Computed values

HgMnTe2 (space group Cm) by PBE -> energy of formation -0.31 eV/atom
Ca2TiSiO6 (space group P4/mmm), P4/mmm atomic arrangement with 33% mixed pairs by PBE -> density 3.944 g/cm³, mean distance to the nearest neighbour 1.980 Å
bcc Fe by SevenNet-l3i5 (machine-learned potential) -> shear modulus (Hill average) 56.67 GPa, Young's modulus (Hill average) 143.7 GPa, elastic constant C11 134.7 GPa, elastic constant C12 87.27 GPa, elastic constant C44 100.2 GPa, Poisson's ratio (Hill average) 0.268; vs measured: shear modulus 81.6 GPa (293 K, soft), Young's modulus 200 GPa (bcc, 298 K), C11 228 GPa (bcc, single crystal, 298 K), C12 138.1 GPa (bcc), C44 116 GPa (bcc, 250 K), Poisson's ratio 0.29 (polycrystal, 295 K)
WVSeTe3 (space group P3m1) by rev-vdW-DF2 -> energy of formation -0.28 eV/atom